Computed values

- InAl3As4 (P3m1), (11-20) surface, 10.2 Å film: LDA calculated minimum direct band gap 1.423 eV
- Y<sub>8</sub>In<sub>3</sub>GaO<sub>2</sub> (Pm, #6): PBEsol N(E) within ~0.4 eV of E<sub>F</sub> 0.650 states/eV per atom, Y<sub>4</sub>In<sub>2</sub>O–Y<sub>4</sub>Ga<sub>2</sub>O mixing energy (P21/m endmembers as reference) -2.445 meV per atom
- CsPdCl<sub>3</sub> (Ibam, #72): PBEsol calculated electronic band gap 1.47 eV
- BaMg (Pmma, #51): r2SCAN bulk modulus B<sub>0</sub> 17 GPa
- U<sub>2</sub>PN<sub>2</sub>(10-11) surface (P-3m1, #164), 11.6 Å thick film: SevenNet-0 (machine-learned potential) surface energy γ 1.64 J/m2
- ScInAl, (11-20) surface slab, around 14 Å in thickness: N12 N(E) within ~0.2 eV of E<sub>F</sub> 0.542 states/eV per atom
- Cr<sub>2</sub>CoGe (F-43m, #216): PBEsol (remark: doubtful) cell volume per atom 11.5 Å^3/atom
- V2Mo2Al3 (R-3m), (0001) surface, 6.1 Å film: SCAN+rVV10 E<sub>vac</sub> − E<sub>F</sub> 4.40 eV
- IrRh2Zn (I4/mmm), Ni substituting for Ir, 1 in 8: TM N(E) within ~0.4 eV of E<sub>F</sub> 0.853 states/eV per atom
- WMo<sub>2</sub>Ru<sub>3</sub> (P-6m2, #187): HSE06 (remark: doubtful: it includes the strain energy of another functional's geometry) E<sub>form</sub> 0.12 eV atom⁻¹
- Mn<sub>2</sub>Au<sub>4</sub>Pd<sub>3</sub> (C2/m, #12): BLYP (remark: not the ground state; doubtful: it includes the strain energy of another functional's geometry) E<sub>form</sub> -0.14 eV atom⁻¹
- MgVO3 (Cmcm): r2SCAN cell volume per atom 13.9 Å^3/atom [experiment: MgVO3 (Cmmm): volume = 13.88 Å³/atom (diffraction)]
- Zr<sub>2</sub>TaRh(110) surface (P4/mmm, #123), 9.3 Å thick film: WC N(E) within ~0.2 eV of E<sub>F</sub> 0.995 states/eV per atom
- TiRu4NiAl2 (R-3m), neutral Ru vacancy (14-fold site), 32-atom cell, from the pure elements: HSE06 (remark: doubtful: it includes the strain energy of another functional's geometry) formation energy E<sub>f</sub> 2.43 eV
- AgAl<sub>4</sub> (I4/mmm, #139): SevenNet-0 (machine-learned potential) cell volume per atom 16.8 Å^3/atom
- lonsdaleite Si: r²SCANh calculated widest DOS gap near the Fermi level E<sub>F</sub> 1.047 eV, calculated HOMO-LUMO gap 1.047 eV [experiment: band gap = 1.2 eV (4-layer polytype, optical transmission)]